Calculated properties

BiInLi2Br6 (R-3, No. 148) was studied in TM, where its theoretical smallest direct gap equals 2.466 eV. β-InSe (initialized in the P63/mmc phase) was studied in HSE06+D3(BJ), where its theoretical smallest direct gap equals 1.224 eV. As measured, it has a band gap of 1.34 eV (as the energy of the lowest free exciton, at 17 K, by optical absorption, on a single crystal). Ti2La2O5Se2 (I4/mmm, No. 139) (lattice parameters set to La2Hf2O5Se2 values) was studied in HSE06, where its theoretical smallest direct gap equals 1.393 eV and its median optical transition energy E_med equals 6.074 eV. Within WC, InAgCdMgS4 (Cm, No. 8) is found to have a theoretical smallest direct gap of 0.339 eV.